Task: estimate the Tersoff (force field) result for 4H-Ge (P63/mmc).
Answer: volume per atom 22.6 Å³ per atom
In the lab, Ge (Fd-3m) shows a volume of 22.63 Å³/atom (298 K, diffraction).

Task: estimate the GGA-PBE result for ZrRuSi (P-62m, #189).
Answer: volume per atom 16.0 Å³ per atom
When ZrRuSi (P-62m) is measured, the volume is 15.78 Å³/atom (diffraction).

Task: estimate the MACE-MPA-0 (machine-learned potential) result for Ce2HfO6 (Immm, #71).
Answer: volume per atom 12.7 Å³ per atom

Task: estimate the GGA-PBE result for WC-type vanadium(III) nitride.
Answer: volume per atom 8.6 Å³ per atom
In experiments on VN (Fm-3m), the volume is 8.79 Å³/atom (diffraction).

Task: estimate the GGA-PBE result for ZrSiC2 (Cm, #8).
Answer: volume per atom 12.3 Å³ per atom

Q: What does PET-MAD-S 1.6 (machine-learned potential) give for GaAlBN3 (P3m1, #156) (at 8 GPa)?
A: The volume per atom is 8.9 Å³ per atom.

Q: What does GGA-PBEsol give for Fe3AlH (Pm-3m, #221)?
A: The volume per atom is 9.6 Å³ per atom.

Task: estimate the PBE+D3(BJ) result for S (P3221) (-3% uniaxial strain along [1-100]).
Answer: volume per atom 23.1 Å³ per atom
Measurements on unstrained S (Fddd) find a volume of 25.78 Å³/atom (diffraction).

Task: estimate the GGA-PBE result for CsLi3S2 (P-3m1).
Answer: volume per atom 34.0 Å³ per atom

Task: estimate the rVV10 result for Bi8S9 (R-3m, #166).
Answer: volume per atom 27.9 Å³ per atom

Task: estimate the SevenNet-0 (machine-learned potential) result for Cu2CdWO4 (I4mm, #107).
Answer: volume per atom 17.5 Å³ per atom

Q: What does optB88-vdW give for titanium disulphide (P-3m1, #164)?
A: The volume per atom is 19.6 Å³ per atom.
Measurements on it find a volume of 18.96 Å³/atom (diffraction).

Q: What does GFN1-xTB (tight binding) give for ordered In0.75Ga0.125Al0.125N (P3m1, #156) (+3% biaxial strain in the (0001) plane)?
A: The volume per atom is 16.6 Å³ per atom.

Task: estimate the PET-OMAD-S+D3(BJ) (machine-learned potential) result for AlB3N4 (Pmm2, #25) (at 8 GPa).
Answer: volume per atom 8.5 Å³ per atom

Task: estimate the r²SCAN result for MoSiAs (P4/nmm, #129).
Answer: volume per atom 15.4 Å³ per atom

Q: What does PET-OMat-S (machine-learned potential) give for alpha-sodium aluminum dioxide (R-3m, #166)?
A: The volume per atom is 9.8 Å³ per atom.

Q: What does PET-OMat-S (machine-learned potential) give for MoNb2N3 (P-3m1)?
A: The volume per atom is 10.7 Å³ per atom.

Q: What does GGA-PBE give for MnCoNi2 (Pmmm, #47) (-4.5% uniaxial strain along [001])?
A: The volume per atom is 11.0 Å³ per atom.

Task: estimate the LDA result for CoNiSnSi (P4mm, #99) (-1.5% biaxial strain in the (001) plane).
Answer: volume per atom 13.1 Å³ per atom

Task: estimate the SCAN result for ordered Ga0.4Al0.6P (I-4m2, #119) (at 4.5 GPa).
Answer: volume per atom 19.4 Å³ per atom

Task: estimate the WC result for TiMoRu2 (P4/mmm, #123).
Answer: volume per atom 14.3 Å³ per atom

Q: What does GFN1-xTB (tight binding) give for ordered Si0.1Ge0.9 (Imm2, #44)?
A: The volume per atom is 24.1 Å³ per atom.

Task: estimate the AM05 result for auricupride (Cu3Au).
Answer: volume per atom 12.8 Å³ per atom
When it is measured, the volume is 13.08 Å³/atom (diffraction).

Q: What does revPBE+D3(BJ) give for Zn5Se4Te (I-4m2)?
A: The volume per atom is 23.5 Å³ per atom.

Task: estimate the PET-OMat-S (machine-learned potential) result for Co2P (Fm-3m) (+1.5% biaxial strain in the (001) plane).
Answer: volume per atom 11.7 Å³ per atom
As measured, unstrained Co2P (Pnma) has a volume of 10.92 Å³/atom (diffraction).

Task: estimate the r²SCAN result for LaAgOTe (P3m1, #156).
Answer: volume per atom 26.0 Å³ per atom

Q: What does GGA-PBEsol give for Li2La2Ti3Se10 (I4/mmm, #139) (at 4 GPa)?
A: The volume per atom is 20.4 Å³ per atom.

Q: What does rev-vdW-DF2 give for ordered PbSe0.5Te0.5 (Pmn21, #31)?
A: The volume per atom is 32.2 Å³ per atom.

Task: estimate the MACE-MPA-0 (machine-learned potential) result for CrIr3 (Pm-3m).
Answer: volume per atom 14.0 Å³ per atom

Task: estimate the vdW-DF-C09 result for Cs2FI (P4/mbm).
Answer: volume per atom 37.4 Å³ per atom

Task: estimate the GGA-PBEsol result for CuAlCr4S8 (F-43m) (+2% biaxial strain in the (111) plane).
Answer: volume per atom 17.3 Å³ per atom

Task: estimate the vdW-DF-cx result for ordered Ge0.5Sn0.5S0.5Se0.5 (R3m, #160).
Answer: volume per atom 24.0 Å³ per atom